SevenNet-0 (machine-learned potential) predicts that ScKTe<sub>2</sub> (No. 194) has a volume per atom of 33 A^3/atom. PET-OMat-S (machine-learned potential) gives Pt<sub>10</sub>Pd<sub>4</sub>CoFe (No. 12) a volume per atom of 15 A^3/atom. PET-OMat-S (machine-learned potential) predicts that InZr<sub>2</sub>N (No. 194) has a volume per atom of 18 A^3/atom. CHGNet 0.3.0 (machine-learned potential) predicts that Mn<sub>23</sub>C<sub>6</sub> (No. 225) (P = 4.5 GPa) has a volume per atom of 10 A^3/atom. When Mn23C6 (Fm-3m) at ambient pressure is measured, the volume is 10.25 Å³/atom (298 K, diffraction). PBEsol gives Al<sub>2</sub>La<sub>2</sub>SrGe<sub>4</sub> (No. 1) (Cm atomic arrangement) a volume per atom of 23 A^3/atom. PET-OMat-S (machine-learned potential) predicts that VRe (Imma) has a volume per atom of 14 A^3/atom. MACE-MPA-0 (machine-learned potential) gives Pd8Te (I4/mmm) a volume per atom of 16 A^3/atom. vdW-DF-C09 predicts that AgBaPO<sub>4</sub> (No. 112) has a volume per atom of 19 A^3/atom. SevenNet-0 (machine-learned potential) gives InPt<sub>2</sub>Ca<sub>2</sub> (No. 15) (biaxial ε<sub>∥</sub> = +1.5%, (100) plane) a volume per atom of 24 A^3/atom. LDA gives TiS2 (R-3m) (at 4 GPa) a volume per atom of 18 A^3/atom. As measured, TiS2 (C2/m) at ambient pressure has a volume of 39.12 Å³/atom (diffraction). r2SCAN+D3(BJ) gives CH3N3O2S (P-1) (at 1 GPa) a volume per atom of 10 A^3/atom. Experimentally, CH3N3O2S (P-1) at ambient pressure has a volume of 11.45 Å³/atom (120 K, diffraction). PET-OMAD-S (machine-learned potential) predicts that Ba<sub>3</sub>Ge<sub>2</sub>Si<sub>2</sub> (No. 71) (biaxial ε<sub>∥</sub> = +1.5%, (001) plane) has a volume per atom of 29 A^3/atom.